Simulation summary

TaNb$_{2}$C$_{3}$ (I4/mmm) / PET-OMat-S (machine-learned potential) / volume 11.4 Å³ per atom
ordered PbTe$_{0.25}$S$_{0.75}$ (Pm$\bar{3}$m) / PBEsol / volume 27.8 Å³ per atom
ordered Sn$_{0.5}$Ge$_{0.5}$O$_{2}$ (P$\bar{4}$2$_{1}$m) / PBEsol / volume 10.8 Å³ per atom
AlZr$_{2}$NbO$_{8}$ (I$\bar{4}$) / PBEsol / volume 10.5 Å³ per atom
Sr2SbVO6 (Fm-3m) / PBEsol / volume 12.4 Å³ per atom
K (Im-3m) / PBEsol / volume 68.4 Å³ per atom [measured: volume = 75.62 Å³/atom (diffraction)]
ordered LiAl$_{0.5}$In$_{0.5}$W$_{2}$O$_{8}$ (C2) / PET-OMat-S (machine-learned potential) / volume 11.4 Å³ per atom
AlN (F$\bar{4}$3m) / r2SCAN / volume 10.4 Å³ per atom [measured: AlN (P63mc): volume = 10.43 Å³/atom (diffraction)]
Na$_{2}$VBiO$_{6}$ (R3) / PBEsol / volume 12.9 Å³ per atom
CoNiAs$_{2}$ (P$\bar{3}$m1) / PBE / volume 14.2 Å³ per atom
CaAl2 (I41/amd) / r2SCAN+D3(BJ) / volume 20.8 Å³ per atom [measured: CaAl2 (Fd-3m): volume = 21.49 Å³/atom (diffraction)]
MoReS4 (Cm) / vdW-DF-cx / volume 17.3 Å³ per atom
Ga$_{2}$AlN$_{2}$Sb (Cm) / PBE / volume 18.1 Å³ per atom
MoSeTe (R3m) / PBE+D3(BJ) / volume 21.6 Å³ per atom
Na2TaSbO6 (R-3) / PBE / volume 12.0 Å³ per atom
Al$_{2}$BN$_{3}$ (Cmc2$_{1}$) / PBE / volume 8.9 Å³ per atom
Sc$_{2}$InN$_{3}$ (I4/mmm) / vdW-DF-cx / volume 11.8 Å³ per atom
PbSnSSe (Cm) / PBEsol / volume 25.9 Å³ per atom
CoCu$_{3}$ (C2/c) / PBEsol / volume 11.1 Å³ per atom
pyrite-type SnO$_{2}$ / PBE+D3 / volume 11.7 Å³ per atom [measured: SnO2 (P42/mnm): volume = 11.91 Å³/atom (diffraction)]
GeSb2Se2Te2 (R3m) / rev-vdW-DF2 / volume 28.6 Å³ per atom
Cd2HgSTe2 (Imm2) / PBEsol / volume 30.8 Å³ per atom
ordered InSb$_{0.75}$As$_{0.25}$ (I$\bar{4}$2m) / PBEsol / volume 25.6 Å³ per atom
CoPt (C2/m) / MEAM (force field) / volume 13.5 Å³ per atom [measured: CoPt (P4/mmm): volume = 13.34 Å³/atom (diffraction)]
ZrNb$_{2}$CN$_{2}$ (Immm) / MACE-MPA-0 (machine-learned potential) / volume 11.5 Å³ per atom
ordered Na$_{0.5}$Li$_{0.5}$BaCa$_{2}$N (Amm2) / PET-OMAD-S (machine-learned potential) / volume 32.4 Å³ per atom
diamond-cubic Ge (Fd$\bar{3}$m) / r2SCAN / volume 22.8 Å³ per atom [measured: volume = 22.63 Å³/atom (298 K, diffraction)]
CoNiRuSi6 (Imm2) / PET-OMat-S (machine-learned potential) / volume 13.8 Å³ per atom
FeCoPt6Ni4 (I4/mmm) / MACE-MPA-0 (machine-learned potential) / volume 13.6 Å³ per atom
Fe$_{3}$Co$_{2}$Ni (P4/mmm) / PBE / volume 11.5 Å³ per atom
alpha-quartz GeO$_{2}$ / SevenNet-l3i5 (machine-learned potential) / volume 14.4 Å³ per atom [measured: volume = 13.53 Å³/atom (diffraction)]
ordered AgAl$_{0.5}$Ga$_{0.5}$AsI (C2) / PBEsol / volume 28.1 Å³ per atom